Electronic dielectric constant, by material and method

CuWO4 (P-1)
- calculated, HSE06 hybrid DFT: 4.31
- calculated, r2SCAN and HSE06: 4.31
- calculated, r2SCAN shifted to the HSE06 gap: 4.59
- expt.: 4.5 (along c, fit to index dispersion from interference fringes)

Cr2O3 (R-3c)
- calculated, DFT (PBE): 9.88
- calculated, RPBE: 9.22
- calculated, DFT-LDA: 16.1
- calculated, revPBE: 9.37
- calculated, HSE06, on the structure from r2SCAN+U: 5.26
- calculated, PBE0: 5.21
- calculated, DFT (PBEsol): 11.6
- calculated, HSE06 hybrid DFT: 5.23
- expt.: 6.5 (from n squared)

CdCr2S4 thiospinel
- calculated, PBE+U: 9.05
- calculated, DFT-LDA: 12.9
- calculated, B3LYP: 7.44
- calculated, PBE0: 7.18
- calculated, HSEsol: 7.53
- calculated, DFT (PBEsol): 11
- calculated, HSE06 hybrid DFT: 7.3
- calculated, DFT (PBE): 10.2
- expt.: 7.6 (polycrystal, 295 K, far-infrared spectra)
- expt.: 7.84 (295 K, infrared reflectance)
- expt.: 6.9 (295 K, far-infrared spectra)

cubic SrTiO3
- calculated, DFT (PBEsol): 6.357
- calculated, RPBE: 6.3
- calculated, DFT-LDA: 6.354
- calculated, PBE0: 5.03
- calculated, DFT (PBE): 6.335
- calculated, LDA+U: 5.687
- calculated, revPBE+D3: 6.21
- calculated, r2SCAN meta-GGA: 5.639
- expt.: 6.2 (square of refractive index)
- expt.: 5.2 (perovskite)

EuF2 (Fm-3m)
- calculated, HSEsol: 2.48
- calculated, B3LYP: 2.4
- expt.: 2.42 (fluorite, 80 K)

skutterudite CoAs3 (Im-3)
- calculated, r2SCAN shifted to the HSE06 gap: 19.1
- calculated, r2SCAN meta-GGA: 22.76
- expt.: 26.25

CsLiMoO4 (F-43m)
- calculated, DFT (PBEsol): 2.573
- calculated, r2SCAN shifted to the HSE06 gap: 2.84
- calculated, HSE06 hybrid DFT: 2.41
- calculated, r2SCAN meta-GGA: 2.46
- expt.: 2.47 (from refractive indices by prism coupling, on a single crystal)
- expt.: 2.468 (cubic, point group -43m, single crystal, prism coupling with Sellmeier fit)

α-NbO2
- calculated, r2SCAN0: 6.29
- calculated, DFT-LDA: 15.6
- calculated, DFT (PBEsol): 14.5
- calculated, BLYP: 12.1
- calculated, r2SCAN with independent particles and HSE06's gap, on the r2SCAN structure: 8.36
- calculated, r2SCAN meta-GGA: 9.74
- calculated, PBE0: 6.68
- calculated, DFT (PBE): 12.8
- expt.: 7.4 (low-temperature tetragonal, along c, 298 K, IR reflectance oscillator fit)
- expt.: 7.2 (low-temperature phase (distorted rutile), in the basal plane, 298 K, IR reflectance oscillator fit)